{"formula": "SnSiO₃", "sg": "R-3", "xc": "DFT-LDA", "remark": "doubtful: it relaxed to a cell whose proportions differ from the given one's by over 8%", "lowest Γ-point phonon frequency excluding acoustic modes (imaginary reported as negative) [cm-1]": 121.7}
{"formula": "CdAs2", "sg": "I4122", "case": "-4.5% biaxial strain in the (110) plane", "xc": "r²SCAN", "E_strained − E_unstrained [meV per atom]": 38.53, "⟨σ∥⟩ (tension positive) [GPa]": -5.820}
{"formula": "LaMnSi₃", "sg": "I4mm", "xc": "LAK", "N(E) within ~0.2 eV of EF [states/eV per atom]": 0.591}
{"formula": "Sn₂TeSe₆", "sg": "C2/m", "xc": "DFT-LDA", "cell volume per atom [Å³ per atom]": 25.5}
{"formula": "Cd₄Zn₂SeS₃Te₂", "sg": "C2", "case": "biaxially strained by -4.5% in the (001) plane, cell otherwise fixed", "xc": "r²SCAN", "lowest Γ-point phonon frequency excluding acoustic modes (imaginary reported as negative) [cm-1]": 17.82}
{"formula": "HfNb₅Au₂", "sg": "P-4m2", "xc": "r²SCAN", "mass density [g/cc]": 11.87, "mean NN distance [Å]": 2.685, "lattice parameter a [Å]": 5.231, "cell length c [Å]": 5.304, "mean separation ⟨d⟩ between niobium and its 14 closest neighbors [Å]": 3.054, "mean separation ⟨d⟩ between hafnium and its 14 closest neighbors [Å]": 3.059}
{"formula": "In2AlN3", "sg": "P3m1", "xc": "B1WC", "calculated Eg [eV]": 1.42}
{"formula": "CdZn₃S₂Se₂", "sg": "Amm2", "xc": "GGA-PBEsol", "mh* (harmonic average over directions) [mₑ]": 0.296, "Voigt–Reuss–Hill shear modulus [GPa]": 25.85, "Young's modulus E in the Hill approximation [GPa]": 68.66, "Voigt-Reuss-Hill Poisson ratio ν_VRH": 0.328, "longitudinal wave velocity of the polycrystalline aggregate [km s⁻¹]": 4.498, "isotropic aggregate VS [km s⁻¹]": 2.277}
{"formula": "InNbO3", "sg": "P4mm", "xc": "M05-2X", "calculated Eg [eV]": 4.46}
{"formula": "TiHfWC₃", "sg": "Imm2", "xc": "GGA-PBEsol", "longitudinal wave velocity of the polycrystalline aggregate [km s⁻¹]": 7.162, "isotropic aggregate VS [km s⁻¹]": 4.339, "ΘD (elastic) [K]": 648.3}
{"formula": "aluminium monotelluride", "sg": "C2/m", "xc": "HSE06+D3(BJ)", "calculated Eg [eV]": 1.09}
{"formula": "BaGeSi", "sg": "P-6m2", "xc": "SCAN", "enthalpy of formation [eV/atom]": -0.41}
{"formula": "Mo₄Cu₃Pt", "sg": "Fmm2", "xc": "DFT-LDA", "N(E) within ~0.2 eV of EF [states/eV per atom]": 0.711}
{"formula": "BaZnBiBr", "sg": "R-3m", "xc": "PET-OMAD-S (machine-learned potential)", "enthalpy of formation [eV/atom]": -1.04}
{"formula": "Sc₂SeS", "sg": "P6₃/mmc", "xc": "r²SCAN", "mass density [g/cc]": 4.411, "mean NN distance [Å]": 2.614, "lattice parameter a [Å]": 3.722, "cell length c [Å]": 12.61, "shortest Sc nearest-neighbor distance [Å]": 2.559}
{"formula": "galena (lead sulphide)", "sg": "Fm-3m", "case": "+1.5% axial strain in the [110] direction", "xc": "DFT-LDA", "remark": "without LO-TO splitting", "top zone-centre optical mode [cm-1]": 95, "expt.": "unstrained PbS (Fm-3m): highest zone-centre phonon = 65.04 cm⁻¹ (300 K, zone-centre TO phonon)"}
{"formula": "Al₅NP₄", "sg": "R3m", "xc": "HSE", "average electron effective mass [mₑ]": 0.26}
{"formula": "Cs₄AuHCl₂", "sg": "P2/m", "case": "+1.5% axial strain in the [010] direction", "xc": "PET-MAD-S 1.6 (machine-learned potential)", "remark": "without LO-TO splitting", "top zone-centre optical mode [cm-1]": 424}
{"formula": "Pd3Ge2", "sg": "P-3m1", "xc": "GAM", "cell volume per atom [Å³ per atom]": 17.0}
{"formula": "InAl₄P₃As₂", "sg": "Imm2", "case": "(001)-plane biaxial strain: -3.6%", "xc": "HSE", "calculated Eg [eV]": 1.84}
{"formula": "CaNi2Ga", "sg": "R-3m", "xc": "HSE", "N(E) within ~0.2 eV of EF [states/eV per atom]": 0.501, "⟨vF⟩ [10⁵ m/s]": 5.654}
{"formula": "HfV2S4Se2", "sg": "P-3m1", "xc": "vdW-DF2", "magnetic moment [Bohr magnetons per atom]": 0.23}
{"formula": "RbBiOTe", "sg": "R3m", "xc": "GGA-PBEsol", "lowest Γ-point phonon frequency excluding acoustic modes (imaginary reported as negative) [cm-1]": 26.97}
{"formula": "TiMoCu2Ge4", "sg": "P4mm", "xc": "GGA-PBEsol", "lowest Γ-point phonon frequency excluding acoustic modes (imaginary reported as negative) [cm-1]": 102.9}